Calculated properties

Compound, Symmetry, Case, Theory, Remark, Result, lab value
MoO2Se, P4/mmm, -, PET-OMat-S (machine-learned potential), -, frequency of the lowest Γ-point optical mode (negative values denote imaginary frequencies) -222.0 cm⁻¹, -
Nb3Mo3Al2, R32, -, LDA, doubtful: it includes the strain energy of another functional's geometry, E_f -0.23 eV per atom, -
zinc-blende SiGe, F-43m, -1.6% biaxial strain in the (110) plane, Tersoff (force field), without LO-TO splitting, top zone-centre optical mode 464 cm⁻¹, "Si0.5Ge0.5 (diamond-type random alloy, Fd-3m): highest zone-centre phonon = 490 cm⁻¹ (film, 300 K, Raman scattering)"
rhombohedral GeBi2Te4, R3m, -, HSEsol, -, calculated VBM–CBM gap 0.54 eV, "GeBi2Te4 (trigonal, R-3m): band gap = 0.19 eV"
triclinic ordered AlTa0.5Nb0.5N2O, P1, -1.6% uniaxial strain parallel to [100], PBE, -, hole conductivity effective mass (directional harmonic mean) 2.305 mₑ; E_strained − E_unstrained 1.585 meV atom⁻¹; uniaxial stress σ (positive in tension) -1.855 GPa, -
orthorhombic Sr2OI2, Cmmm, -, r²SCAN, -, V/N 31.1 Å3/atom, "Sr2OI2 (Ibam): volume = 31.09 Å³/atom (173 K, diffraction)"
WReSe4, P-6m2, -, PET-OMat-S (machine-learned potential), doubtful: it includes the strain energy of another functional's geometry, E_f -0.32 eV per atom, -
tetragonal Cu2Mn2AsBi, P4mm, -, PW91, doubtful: it includes the strain energy of another functional's geometry, E_f 0.23 eV per atom, -